formula  space group  case  functional  result  experiment
Sc₃₆CP₁₂S₂₄  Pmm2  nonmagnetic calculation  r2SCAN  density 3.49 g/cm³; energy of cohesion 5.56 eV atom⁻¹; DOS at E_F 0.41 per eV per atom  -
Y3Te2S  C2/m  -  r²SCAN+rVV10  density 5.84 g/cm³; formation energy ΔE_cp relative to the most competing phases 52 meV atom⁻¹; energy of cohesion 5.30 eV atom⁻¹; DOS at E_F 0.36 per eV per atom  -
RbAg3Cd2  Cmcm  (110) surface  r2SCAN  H₂O adsorption energy using the regularized-restored SCAN (r²SCAN) functional -0.56 eV; NH₃ adsorption energy using the regularized-restored SCAN (r²SCAN) functional -0.40 eV; E_ads(H₂O) − E_ads(NH₃) (r2SCAN) -0.162 eV  -
CuTaO₃  C2/m  -  PBEsol  modulus of rigidity 28 GPa; E 71 GPa  -
Sr3In2O6  I4/mmm  -  HSE06  calculated minimum direct band gap 3.15 eV  -
SmNi₂Sn₂  P2₁/m  (100) slab, nonmagnetic calculation  r2SCAN  work function φ 4.25 eV  -
NdAu2Sn  P63/mmc  -  r2SCAN  modulus of rigidity 27 GPa; E 73 GPa  -
NiGaAlO₄  Imma  -  r2SCAN  bulk modulus B_0 220 GPa  -
BaCaTi₂O₆  Pmm2  -  r2SCAN  bulk modulus B_0 114 GPa  -
CuCdAlTe₃  Cm  neutral Te vacancy (V_Te), Te-rich  r²SCAN+rVV10  defect formation enthalpy ΔH_f 2.59 eV  -
α-yttrium disilicate  P1̄  Si-site N (N_Si)  the study of a defect in HSE06 (with r²SCAN's lattice and size correction)  E_C − E_D (HSE06) 3.22 eV; HSE06 defect acceptor level above the VBM 3.33 eV; deepest defect level from the nearest band edge (HSE06) 3.22 eV  -
La₂FeO₅  P2₁/c  -  HSE06  calculated electronic band gap 2.01 eV  -
Lu₅Ge₃  P6₃/mcm  (101̄2) slab  r2SCAN  surface energy γ 1.31 J/m²  -
Sr3Zn3Al2  Cmcm  -  r2SCAN  net spin moment 0.00 μ_B/atom  -
Be₂Sn₂SbP₃  C2  -  HSE06  calculated electronic band gap 0.97 eV  -
wurtzite-derived Zn₂PN₃  -  -  r²SCAN+U, scaled to measurement  E_em(Mn²⁺) from r²SCAN+U 2.05 eV  -
Li₄Cu₃Mn₃Sn₂O₁₆  Cm  -  r2SCAN  formation energy from the elements -1.72 eV atom⁻¹  -
AuIn₁₆Ge₁₆Te₄₇  Cm  -  r²SCAN+rVV10  average volume per atom 31.7 Å³/atom  -
ScAl3N4  Cm  interstitial C  the study of a defect (r²SCAN, against HSE06's band edges)  E_form (mid-gap Fermi level, growth conditions favoring the defect) 4.54 eV; interstitial E_f at E_F = E_g/2 (elemental chemical potential) 4.54 eV  -
GeAs₂Te₄  R3̄m  -  HSE06+D3  calculated electronic band gap 0.25 eV  -
MgRh₇  Fm3̄m  (331) slab  r2SCAN  surface energy γ 2.36 J/m²  -
gamma-boron  -  -  HSE06  calculated electronic band gap 2.20 eV  band gap = 2.1 eV (near-infrared and optical absorption edge)
Ru5CuAl6  Immm  -  r2SCAN  density 7.66 g/cm³; formation energy ΔE_cp relative to the most competing phases -8 meV atom⁻¹; energy of cohesion 5.45 eV atom⁻¹; DOS at E_F 0.40 per eV per atom  -
Hg5Ga2Se8  I-4m2  -  HSE06  calculated minimum direct band gap 0.93 eV  -
V2Pd3  I4/mmm  (001) surface  r2SCAN  surface energy γ 1.30 J/m²  -
cubic Ag2O  Pn-3m  no spin  r2SCAN  average volume per atom 17.9 Å³/atom  Ag2O (Pn-3m): volume = 17.98 Å³/atom (diffraction)
KWSbO₆  Ima2  -  r2SCAN  density 5.34 g/cm³; formation energy ΔE_cp relative to the most competing phases -27 meV atom⁻¹; energy of cohesion 5.20 eV atom⁻¹  KWSbO6 (pyrochlore-related, Fd-3m): density = 5.4886 g/cm³ (powder, calculated from X-ray cell)
Cs₂SnTe₅  I4/mcm  -  r2SCAN  net spin moment 0.00 μ_B/atom  -
BaGdO₃  R3̄c  -  r2SCAN  density 6.80 g/cm³; formation energy ΔE_cp relative to the most competing phases 122 meV atom⁻¹; energy of cohesion 5.86 eV atom⁻¹; DOS at E_F 0.28 per eV per atom  -
PbSnTe₂  R3̄m  -  HSE06  calculated minimum direct band gap 0.72 eV; calculated band-gap energy (incl. SOC) 0.14 eV  -
Mg₃FeO₄  C2/m  ion: O, by: vacancy, directions: 1  a learned potential (on structures that it relaxed and DFT didn't)  activation energy for oxygen migration by the vacancy mechanism along the most favourable path, from a machine-learned interatomic potential 2.40 eV  -
Ca₁₆HfGe₁₅O₄₈  P1̄  (211) slab  r2SCAN  surface energy γ 1.35 J/m²  -